First-principles data

NiAs-type vanadium monophosphide was studied in r2SCAN, where its maximum magnetic moment on an individual atom equals 1.14 μ_B, its magnetization equals 0.00 T, its Fermi-level spin polarization magnitude equals 0.0 % and its energy gain of the FM state over the most stable alternative spin configuration equals -60.9 meV per magnetic atom.
cubic Cl₃NiTl (Pm3̄m) was studied in r2SCAN+U+rVV10, where its maximum magnetic moment on an individual atom equals 1.63 μ_B, its magnetization equals 0.00 T and its energy gain of the FM state over the most stable alternative spin configuration equals -144.8 meV per magnetic atom.
tetragonal iron(IV) fluoride (I4/mmm) was studied in r2SCAN+U, where its maximum magnetic moment on an individual atom equals 3.17 μ_B, its magnetization equals 0.00 T and its energy gain of the FM state over the most stable alternative spin configuration equals -31 meV per magnetic atom.
Within r2SCAN, orthorhombic gadolinium dioxycarbonate (Cmcm) is found to have a maximum magnetic moment on an individual atom of 6.87 μ_B, a magnetization of 0.00 T and an energy gain of the FM state over the most stable alternative spin configuration of -3 meV per magnetic atom.
monoclinic FFeH₂O₂ (Cm) was studied in r2SCAN, where its maximum magnetic moment on an individual atom equals 3.91 μ_B, its magnetization equals 0.00 T and its energy gain of the FM state over the most stable alternative spin configuration equals -62.6 meV per magnetic atom.
Within r2SCAN, orthorhombic CuFMnO₃ (Imma) is found to have a maximum magnetic moment on an individual atom of 2.37 μ_B, a magnetization of 0.00 T, a Fermi-level spin polarization magnitude of 0.0 % and an energy gain of the FM state over the most stable alternative spin configuration of -5 meV per magnetic atom.
rhombohedral strontium ferrate(IV) (R3m) was studied in r2SCAN, where its maximum magnetic moment on an individual atom equals 3.49 μ_B, its magnetization equals 0.00 T and its energy gain of the FM state over the most stable alternative spin configuration equals -25 meV per magnetic atom. Experimentally, SrFeO3 (Pm-3m) has a saturation moment per atom of 0.7 μB (in a saturating field, 4 K, pulsed-field magnetization along [111]). Experimentally, SrFeO3 (cubic perovskite, Pm-3m) has an ordered moment of 2.7 μB (for Fe, spiral order, near-stoichiometric oxygen).
2H-LaBr2 (P63/mmc) was studied in r2SCAN+rVV10, where its maximum magnetic moment on an individual atom equals 0.34 μ_B, its magnetization equals 0.00 T and its energy gain of the FM state over the most stable alternative spin configuration equals -1.9 meV per magnetic atom.
orthorhombic Co₅Cu₂Y₁₂ (Imm2) was studied in r2SCAN, where its maximum magnetic moment on an individual atom equals 1.20 μ_B, its magnetization equals 0.07 T, its Fermi-level spin polarization magnitude equals 2 % and its energy gain of the FM state over the most stable alternative spin configuration equals 3 meV per magnetic atom.
cubic CoFeGeRu (F4̄3m) was studied in r2SCAN, where its maximum magnetic moment on an individual atom equals 3.14 μ_B, its magnetization equals 1.16 T, its Fermi-level spin polarization magnitude equals 100 % and its energy gain of the FM state over the most stable alternative spin configuration equals 180 meV per magnetic atom. Measurements on it find a saturation moment per atom of 1.25 μB (5 K, isothermal magnetisation).
Within r2SCAN, monoclinic Ag₃HgO₈P₂ (C2/m) (remark: the magnetic order is undecided) is found to have a maximum magnetic moment on an individual atom of 0.17 μ_B, a magnetization of 0.07 T, a Fermi-level spin polarization magnitude of 88 % and an energy gain of the FM state over the most stable alternative spin configuration of 5.9 meV per magnetic atom.
monoclinic Fe₃NaO₅ (Cc) was studied in PBE, where its maximum magnetic moment on an individual atom equals 3.15 μ_B, its magnetization equals 0.00 T and its energy gain of the FM state over the most stable alternative spin configuration equals -662 meV per magnetic atom.